rutile TaO2, under biaxial strain of -1.2% in the (110) plane
functional: PET-MAD-S 1.6 (machine-learned potential)
V/N: 11.5 A^3/atom
expt.: unstrained TaO2 (I41/a): volume 11.31 Å³/atom (diffraction)

PdAuAl2 (P-3m1, no. 164)
functional: EAM (force field)
V/N: 18.9 A^3/atom

Ni2SnSb (P-6m2)
functional: vdW-DF2
V/N: 19.9 A^3/atom

LiSeAsS (Cm, no. 8), under biaxial strain of +1% in the (100) plane
functional: DFT-LDA
V/N: 19.2 A^3/atom

A15 V3Au (Pm-3n, no. 223), under biaxial strain of +1.5% in the (111) plane
functional: PET-MAD-S 1.6 (machine-learned potential)
V/N: 14.4 A^3/atom
expt.: unstrained V3Au (Pm-3m): volume 15.57 Å³/atom (diffraction)

Sr2PtAuIn12 (I4/mmm, no. 139)
functional: HSE03
V/N: 26.6 A^3/atom

Pb2SnTiO6 (Fm-3m, no. 225)
functional: r2SCAN meta-GGA
V/N: 12.9 A^3/atom

Mo4C3 (R-3m, no. 166)
functional: vdW-DF-cx
V/N: 11.3 A^3/atom

Y2Mn3NiSi4 (P-4m2, no. 115)
functional: r2SCAN meta-GGA
remark: doubtful
V/N: 15.8 A^3/atom

Co4NiPt4Cu (Cm, no. 8)
functional: r2SCAN meta-GGA
V/N: 12.9 A^3/atom

Ni5AlSe2 (I4/mmm, no. 139), under biaxial strain of +0.75% in the (001) plane
functional: r2SCAN+rVV10
V/N: 14.4 A^3/atom

BaMoO4 (I4_1/amd, no. 141)
functional: PET-MAD-S 1.6 (machine-learned potential)
V/N: 19.0 A^3/atom
expt.: BaMoO4 (I41/a): volume 16.67 Å³/atom (298 K, diffraction)